1. orthorhombic ScNiAl₂ (Cmcm): GGA-PBE average volume per atom 16.0 Å3/atom
2. trigonal MgBe₂P₂ (P3̄m1): HSEsol average volume per atom 14.0 Å3/atom
3. tetragonal Pb₅Fe₂O₇Cl₂ (I4/mmm): r²SCAN average volume per atom 17.4 Å3/atom
4. monoclinic LiUNbO₆ (P2₁/c): r²SCAN average volume per atom 13.6 Å3/atom
5. orthorhombic FeGaSb₂O₈ (Pmmm): r²SCAN+U average volume per atom 10.9 Å3/atom
6. tetragonal Sr₂Ni₃CuP₄ (P4̄m2), no spin: r²SCAN average volume per atom 16.9 Å3/atom
7. tetragonal RbF₃ (I4/mcm): PBE0 average volume per atom 18.7 Å3/atom
8. orthorhombic NaLi₂BN₂ (Pnnm): r²SCAN average volume per atom 10.3 Å3/atom
9. YAcF6 (Pmn21): r²SCAN+rVV10 average volume per atom 13.6 Å3/atom
10. cubic ArCaSiF₆ (F4̄3m): GGA-PBE average volume per atom 15.1 Å3/atom
11. monoclinic Ca₂PbIrO₆ (P2₁): HSE average volume per atom 13.3 Å3/atom
12. orthorhombic SeO₂ (Cmce): r²SCAN average volume per atom 17.2 Å3/atom; vs expt.: SeO2 (P42/mbc): volume 14.65 Å³/atom (173 K, diffraction)
13. hexagonal Nb₂Os₃Si (P6₃/mmc): r²SCAN average volume per atom 15.3 Å3/atom
14. ClO2F (Cc): r²SCAN average volume per atom 16.8 Å3/atom
15. monoclinic Mn₂FeCl₆ (C2/m): r²SCAN+U+rVV10 average volume per atom 22.4 Å3/atom
16. triclinic TlTeF₅ (P1): r²SCAN average volume per atom 18.6 Å3/atom; vs expt.: TlTeF5 (Pnma): volume 17.93 Å³/atom (diffraction)
17. Zr2TiN (Cmcm): r²SCAN average volume per atom 16.6 Å3/atom
18. monoclinic Fe₃CrO₆ (C2/m): r²SCAN+U average volume per atom 10.9 Å3/atom
19. cubic SmAg₄In₃ (Im3̄m): r²SCAN average volume per atom 21.8 Å3/atom
20. hexagonal Ni₃Sn: r²SCAN average volume per atom 12.5 Å3/atom; vs expt.: volume 12.89 Å³/atom (diffraction)
21. tetragonal CaYFe₂Ni₂Ge₂Si₂ (P4̄m2): r²SCAN average volume per atom 16.0 Å3/atom
22. NaTe (P63/mmc): GGA-PBE average volume per atom 32.8 Å3/atom
23. tetragonal Cs₂RbMnCl₅ (I4/mcm): GGA-PBE average volume per atom 36.3 Å3/atom
24. tetragonal RbMn₂Zn₂As₃ (P4̄m2): r²SCAN+rVV10 average volume per atom 22.1 Å3/atom